Computed values

* ZrHfSeS3O2, 2D slab, +1% in-plane biaxial strain: PBEsol harmonic average of the effective mass of holes over crystal directions 0.370 m_e, strain energy per atom 1.790 meV/atom, average in-plane stress (tensile positive) 1.294 N/m
* intermetallic NiCu3 (#12), +1.5% biaxial strain parallel to (001): PBE D(E) averaged from about 0.2 eV below to about 0.2 eV above EF 0.522 states/eV per atom
* Al4P3N (#38): PBE (remark: without LO-TO splitting) highest-frequency Γ mode without LO–TO splitting 540 1/cm
* mercury zinc sulfide HgZn2S3 (#156): PBEsol calculated Eg^dir 0.374 eV
* In2Ga2SeTe3 (Fmm2), +3% biaxial strain in the (100) plane: r2SCAN volume 32 Å3/atom
* CaSnO3 (R-3), +0.5% uniaxial strain along [0001]: rev-vdW-DF2 volume 14 Å3/atom; vs observed: unstrained CaSnO3 (R-3): volume = 13.29 Å³/atom (diffraction)
* sodium gold telluride NaAuTe (#194), [0001] axis strained uniaxially by -0.5%: vdW-DF volume 28 Å3/atom; vs observed: unstrained NaAuTe (P63/mmc): volume = 25.54 Å³/atom (diffraction)
* Zn7HgSeTe7 (#6): PET-OMat-S (machine-learned potential) E_f -0.4 eV/atom